rhombohedral MoS2, 2D form, 1 layer; HSE06@PBE (remark: doubtful: the step to a band edge, which was taken from another method's bands, may not hold here); calculated band gap: 2.4 eV
TiGeSi [Imm2], (010) surface, 5.2 Å film; r2SCAN; calculated band gap: 0.0 eV
rutile-type SiO2, (001) face, 5.4 Å film; PBEsol; calculated band gap: 4.2 eV; vs expt.: bulk SiO2 (P42/mnm): optical gap 8.75 eV (single crystal, 290 K, optical absorption threshold)
ordered Ge0.75Si0.25 [R3m], (11-20) face, 9.9 Å film, hydrogen-capped; r2SCAN; calculated band gap: 1.2 eV
HfGe2Si3N8 [Cm]; HSE06; calculated band gap: 2.8 eV
Na2TaNbO6 [R3]; PBE; calculated band gap: 2.7 eV
Fe [Im-3m], (111) face, 12.7 Å film; PBE; calculated band gap: 0.0 eV; vs expt.: bulk Fe (Im-3m): band gap 0 eV (a metal, no gap)
ordered Hf0.5Ti0.5O2 [Pc]; vdW-DF-cx; calculated band gap: 2.8 eV; vs expt.: Hf0.5Ti0.5O2 (orthorhombic, Pbcn): optical gap 3.42 eV (film, as deposited, indirect allowed transition, XPS Hf:Ti 0.48:0.52, optical absorption)
dhcp Al; r2SCAN; calculated band gap: 0.0 eV; vs expt.: Al (Fm-3m): band gap 0 eV (a metal, no gap)
Zn2CdS3 [Cmc2_1]; HSEsol; calculated band gap: 2.7 eV
antifluorite K2Te, (111) face, 4.8 Å film; HSE06@PBE; calculated band gap: 2.6 eV
vacancy-ordered double perovskite Cs2PbCl6, (110) face, 7.7 Å film; HSE06@PBE; calculated band gap: 2.8 eV
Ga2AsI [Cm], 2D form, 1 layer; r2SCAN; calculated band gap: 0.3 eV
beta-Ga2Se3, (010) face, 11.7 Å film; HSE06@PBE; calculated band gap: 2.1 eV; vs expt.: bulk Ga2Se3 (β, Cc): band gap 1.98 eV (300 K, electrical)
Na2PS3 [C2/m], (110) face, 5.6 Å film; PBEsol; calculated band gap: 2.9 eV
In2Al3P3As2 [R3m], (11-20) face, 6.1 Å film; revPBE+D3(BJ); calculated band gap: 0.6 eV
cubic AlP, (110) face, 3.9 Å film; PBE; calculated band gap: 2.3 eV; vs expt.: bulk AlP (zincblende, F-43m): band gap 2.45 eV (298 K, indirect)
K2Ge2CS [P3m1]; PBEsol+D3(BJ); calculated band gap: 0.0 eV
WSn2 [P6_222], (0001) face, 5.0 Å film; r2SCAN; calculated band gap: 0.0 eV
ordered Mg0.75Zn0.25O [C2/m]; PBE+D3(BJ); calculated band gap: 2.9 eV
wurtzite GaAs; HSE06@PBE; calculated band gap: 1.1 eV; vs expt.: GaAs (F-43m): band gap 1.42 eV (300 K, bulk)
InGaPAs [R3m], (11-20) face, 6.2 Å film; HSE06@PBE; calculated band gap: 1.1 eV
TlAlBr4 [C2/m], 2D form, 2 layers; PBE0@PBE; calculated band gap: 4.1 eV
MgZnSSe [P3m1], (11-20) surface, 8.0 Å film; HSE06@PBE; calculated band gap: 3.6 eV
Mg6Zn3CdO10 [Pm]; HSE06; calculated band gap: 4.0 eV
Ga2NP [R3m]; LDA; calculated band gap: 0.0 eV
4H diamond (C) [P6_3/mmc], (0001) face, 12.4 Å film, hydrogen-capped; HSEsol; calculated band gap: 3.2 eV; vs expt.: bulk C (phase not stated): band gap 5.47 eV (indirect)
Ga3P2As [Imm2], (100) face, 5.8 Å film; GLLB-SC; calculated band gap: 1.0 eV
ordered MgS0.5Se0.5 [P3m1], (11-20) face, 8.3 Å film; HSE06@PBE; calculated band gap: 4.0 eV
ordered Hf0.5Zr0.5O2 [Pmmn], (010) face, 3.6 Å film; HSE06@PBE; calculated band gap: 5.5 eV
ordered Ga0.8Al0.2As [R3m], (11-20) face, 8.1 Å film; PBE; calculated band gap: 1.1 eV; vs expt.: Ga0.8Al0.2As (alloy, F-43m): band gap 1.7 eV (film, host layers of quantum well solar cell)
ordered Zn0.75Cd0.25Se [P-43m]; r2SCAN; calculated band gap: 1.4 eV; vs expt.: Zn0.75Cd0.25Se (alloy, F-43m): band gap 2.46 eV (film, 15 K, photoluminescence)